Calculated properties

crystal & space group & method & result & measured \\
\hline
intermetallic Pd$_{5}$Ag & C2/m & MACE-MPA-0 (machine-learned potential) & isotropic shear modulus μ (Hill approximation) 44.22 GPa; Young's modulus E in the Hill approximation 119.2 GPa; Poisson's ratio (Hill) 0.348; polycrystalline longitudinal elastic wave velocity v$_{l}$ 4.129 km s⁻¹; polycrystalline shear wave velocity 1.993 km s⁻¹; Debye temperature from elastic constants 265.2 K & - \\
CsFrTeCl$_{6}$ & F-43m & PET-MAD-S 1.6 (machine-learned potential) & isotropic shear modulus μ (Hill approximation) 7.47 GPa; Young's modulus E in the Hill approximation 19.28 GPa; max. Γ phonon freq. (computed cell) 280.0 cm-1; Fr$_{2}$TeCl$_{6}$–Cs$_{2}$TeCl$_{6}$ mixing energy (Fm-3m endmembers as reference) -5.650 meV atom⁻¹; Poisson's ratio (Hill) 0.290; polycrystalline longitudinal elastic wave velocity v$_{l}$ 2.500 km s⁻¹ & - \\
intermetallic ScHfCuGa & F-43m & MACE-MPA-0 (machine-learned potential) & isotropic shear modulus μ (Hill approximation) 43.90 GPa; Young's modulus E in the Hill approximation 114.1 GPa; elastic tensor component C$_{11}$ 121.9 GPa; elastic tensor component C$_{12}$ 81.05 GPa; elastic tensor component C$_{44}$ 72.81 GPa; Poisson's ratio (Hill) 0.299 & - \\
Ca$_{4}$Zn$_{2}$N$_{2}$BiSb & I4/mmm & PET-OMAD-S (machine-learned potential) & isotropic shear modulus μ (Hill approximation) 52.88 GPa; Young's modulus E in the Hill approximation 126.4 GPa; max. Γ phonon freq. (computed cell) 446.0 cm-1; Ca$_{2}$ZnNSb–Ca$_{2}$ZnNBi mixing energy (P4/mmm endmembers as reference) 0.775 meV atom⁻¹; Poisson's ratio (Hill) 0.195; polycrystalline longitudinal elastic wave velocity v$_{l}$ 5.042 km s⁻¹ & - \\
Fr3K2AgP2 & R-3m & r2SCAN & isotropic shear modulus μ (Hill approximation) 8.54 GPa; Young's modulus E in the Hill approximation 22.32 GPa; elastic tensor component C$_{11}$ 31.47 GPa; elastic tensor component C$_{12}$ 13.51 GPa; elastic tensor component C$_{13}$ 9.73 GPa; elastic tensor component C$_{33}$ 45.16 GPa & - \\
strontium zinc bismuth hydride SrZnBiH & P3m1 & PET-OMat-S (machine-learned potential) & isotropic shear modulus μ (Hill approximation) 23.56 GPa; Young's modulus E in the Hill approximation 58.71 GPa; elastic tensor component C$_{11}$ 84.98 GPa; elastic tensor component C$_{12}$ 29.50 GPa; elastic tensor component C$_{13}$ 19.69 GPa; elastic tensor component C$_{33}$ 52.07 GPa & - \\
Fe2RuNi2Cu & C2 & PET-OMat-S (machine-learned potential) & isotropic shear modulus μ (Hill approximation) 74.42 GPa; Young's modulus E in the Hill approximation 190.3 GPa; max. Γ phonon freq. (computed cell) 271.9 cm-1; Ru$_{3}$Ni$_{2}$Cu–Fe$_{3}$Ni$_{2}$Cu mixing energy (C2 endmembers as reference) 13.11 meV atom⁻¹; Poisson's ratio (Hill) 0.279; polycrystalline longitudinal elastic wave velocity v$_{l}$ 5.100 km s⁻¹ & - \\
SnTiPbBaO$_{6}$ & Pmmm & GAM & isotropic shear modulus μ (Hill approximation) 80.33 GPa; Young's modulus E in the Hill approximation 203.3 GPa; max. Γ phonon freq. (computed cell) 684.9 cm-1; Poisson's ratio (Hill) 0.265; polycrystalline longitudinal elastic wave velocity v$_{l}$ 5.865 km s⁻¹; polycrystalline shear wave velocity 3.314 km s⁻¹ & - \\
intermetallic MgZr$_{2}$ScRu$_{2}$ & I4mm & PET-MAD-S 1.6 (machine-learned potential) & isotropic shear modulus μ (Hill approximation) 49.65 GPa; Young's modulus E in the Hill approximation 126.5 GPa; max. Γ phonon freq. (computed cell) 279.7 cm-1; MgSc$_{3}$Ru$_{2}$–MgZr$_{3}$Ru$_{2}$ mixing energy (P4/mmm endmembers as reference) -27.14 meV atom⁻¹; Poisson's ratio (Hill) 0.274; polycrystalline longitudinal elastic wave velocity v$_{l}$ 4.910 km s⁻¹ & - \\
SrNi2Ga2 & I4/mmm & SevenNet-0 (machine-learned potential) & isotropic shear modulus μ (Hill approximation) 11.78 GPa; Young's modulus E in the Hill approximation 32.91 GPa; elastic tensor component C$_{11}$ 86.19 GPa; elastic tensor component C$_{12}$ 31.60 GPa; elastic tensor component C$_{13}$ 43.59 GPa; elastic tensor component C$_{33}$ 68.25 GPa & - \\
MnRhTe & F-43m & PET-OMat-S (machine-learned potential) & isotropic shear modulus μ (Hill approximation) 32.60 GPa; Young's modulus E in the Hill approximation 88.72 GPa; elastic tensor component C$_{11}$ 144.0 GPa; elastic tensor component C$_{12}$ 87.30 GPa; elastic tensor component C$_{44}$ 35.79 GPa; Poisson's ratio (Hill) 0.361 & - \\
Ga2Al2PAs3 & Pmm2 & GAM & isotropic shear modulus μ (Hill approximation) 44.22 GPa; Young's modulus E in the Hill approximation 107.3 GPa; Poisson's ratio (Hill) 0.214; Vickers hardness predicted by an empirical model 6.677 GPa; polycrystalline longitudinal elastic wave velocity v$_{l}$ 5.514 km s⁻¹; polycrystalline shear wave velocity 3.327 km s⁻¹ & - \\
cubic Y$_4$CaSrO$_8$ & F$\bar{4}$3m, #216 & MACE-MPA-0 (machine-learned potential) & isotropic shear modulus μ (Hill approximation) 42.86 GPa; Young's modulus E in the Hill approximation 113.5 GPa; max. Γ phonon freq. (computed cell) 524.3 cm-1; SrY$_{2}$O$_{4}$–CaY$_{2}$O$_{4}$ mixing energy (Fd-3m endmembers as reference) -2.936 meV atom⁻¹; Poisson's ratio (Hill) 0.324; polycrystalline longitudinal elastic wave velocity v$_{l}$ 6.158 km s⁻¹ & - \\
YAlO$_{3}$ (yttrium orthoaluminate) & Pmc2$_{1}$ & PBEsol & isotropic shear modulus μ (Hill approximation) 79.84 GPa; Young's modulus E in the Hill approximation 201.1 GPa; Poisson's ratio (Hill) 0.259; polycrystalline longitudinal elastic wave velocity v$_{l}$ 6.999 km s⁻¹; polycrystalline shear wave velocity 3.989 km s⁻¹ & YAlO3 (Pnma): longitudinal speed of sound = 8.127 km/s (isotropic value from measured K); YAlO3 (perovskite structure, Pnma): transverse speed of sound = 4.57 km/s (polycrystal) \\
intermetallic Ti$_{2}$Ni$_{2}$Sn & P4$_{2}$/mnm & MACE-MPA-0 (machine-learned potential) & isotropic shear modulus μ (Hill approximation) 55.20 GPa; Young's modulus E in the Hill approximation 146.1 GPa; elastic tensor component C$_{11}$ 219.9 GPa; elastic tensor component C$_{12}$ 111.2 GPa; elastic tensor component C$_{13}$ 95.90 GPa; elastic tensor component C$_{33}$ 200.1 GPa & - \\
CdAt$_{2}$ & R-3m & PET-MAD-S 1.6+D3(BJ) (machine-learned potential) & isotropic shear modulus μ (Hill approximation) 9.26 GPa; Young's modulus E in the Hill approximation 23.78 GPa; elastic tensor component C$_{11}$ 34.74 GPa; elastic tensor component C$_{12}$ 14.73 GPa; elastic tensor component C$_{13}$ 10.81 GPa; elastic tensor component C$_{33}$ 26.04 GPa & - \\